Computed values

rock salt ScSb | revPBE | N(E) within ~0.2 eV of E_F 0.179 states/eV per atom | average electron speed at the Fermi level 6.403 10⁵ m/s
GaSc3O6 (space group R3), -1% biaxial strain in the (0001) plane | r²SCAN | volume 11 Å3/atom
ordered YSc0.5In0.5N2 (space group #160) | GGA-PBE | formation enthalpy -1.2 eV/atom
LiInBr2I2 (space group #10), biaxial ε_∥ = -1%, (100) plane | PBE+D3(BJ) | largest I–ligand distance in the first coordination shell 2.943 angstrom | perpendicular strain ε_⊥ along the (100) normal 0.528 %
MgTa2O6 (space group P42/mnm), +3.6% uniaxial strain along [001], other dimensions held | HSE06@PBE | computed smallest valence-to-conduction band gap at the same k-point 4.739 eV; vs measured: unstrained MgTa2O6 (P42/mnm): band gap 4.28 eV (absorption edge in optical transmission)
ZrSiC2 (space group #160), biaxial ε_∥ = +1.2%, (0001) plane | HSE06@PBE | computed band gap 1.8 eV
ScTaO4 (space group #36) | GGA-PBEsol (remark: doubtful) | directionally averaged hole effective mass (harmonic mean) 1.419 mₑ
Ba2MgF6 (space group P-3m1) | GLLB-SC | CBM effective mass 0.56 mₑ
InS (space group #12) | PBE+D3(BJ) | softest optical mode frequency at q = 0 (negative if unstable) 54.15 cm⁻¹
FeAlNSb (space group #156) | GGA-PBE | formation enthalpy 0.1 eV/atom
O3-type NaCrS2 (space group #166) | B3LYP | magnetic moment 0.8 μB per atom
AgFeHf2F11 (space group #12) | PBE+U | volume 15 Å3/atom
trigonal Te | GGA-PBEsol | bulk modulus K 49 GPa; vs measured: bulk modulus 22 GPa (trigonal)
alpha-cristobalite SiO2 (space group P41212), -1% uniaxial strain along [001] | Tersoff (force field) | energy difference ΔE with respect to the unstrained lattice 0.221 meV atom⁻¹ | uniaxial tensile stress (negative in compression) -0.462 GPa
VO2, sheet | GGA-PBE (remark: without LO-TO splitting) | maximum zone-center phonon frequency (no LO-TO splitting) 618 cm⁻¹
Mo3Nb3Al2C4 (space group #164), -0.5% strain applied along the [11-20] axis | GGA-PBE | strain averaged over the two transverse directions 0.133 %